Simulation summary

A15 Mo3Sn (Pm-3n) by r²SCAN+rVV10 => average volume per atom 16.5 Å³ per atom
Li2SnGeS4 (Cm), -1.5% biaxial strain in the (100) plane by PBEsol => average volume per atom 20.4 Å³ per atom
LaAlH6 (R-3m) by r²SCAN => average volume per atom 9.5 Å³ per atom
tetragonal Au3TaTe4 (P-42m) by PBEsol => average volume per atom 27.1 Å³ per atom
rhombohedral AlNbW6 (R-3m) by HSE06 => average volume per atom 15.9 Å³ per atom
tetragonal Ag4SbSn (P4mm) by SevenNet-l3i5 (machine-learned potential) => average volume per atom 21.5 Å³ per atom
Ti3VC2P2 (P3m1) by PBEsol => average volume per atom 11.8 Å³ per atom
tetragonal Cs2H5NaNbO (I4mm) by r²SCAN => average volume per atom 18.2 Å³ per atom
GdCr2Ge2 (I4/mmm) by PBEsol => average volume per atom 16.9 Å³ per atom
A15 CoV3, -3% [001] uniaxial strain by MEAM (force field) => average volume per atom 12.8 Å³ per atom
tetragonal AuFeY2 (P4/mmm), (001) plane strained biaxially by +1.5% by PBEsol => average volume per atom 20.6 Å³ per atom
body-centered cubic lanthanum metal, at 2 GPa by HSE06 => average volume per atom 36.8 Å³ per atom; vs measured: La (Fm-3m) at ambient pressure: volume = 37.03 Å³/atom (diffraction)
cubic Cu4FeHf (F-43m) by PBEsol => average volume per atom 12.9 Å³ per atom
tetragonal BaCa2NP (P4/mmm), at 3 GPa by PBEsol => average volume per atom 22.8 Å³ per atom
monoclinic CHf3N2 (C2/m), C2/m ordered phase, 50% dissimilar pairs by PET-OMat-S (machine-learned potential) => average volume per atom 12.0 Å³ per atom
monoclinic Mo3Nb2Ta (P2/m) by r²SCAN => average volume per atom 16.7 Å³ per atom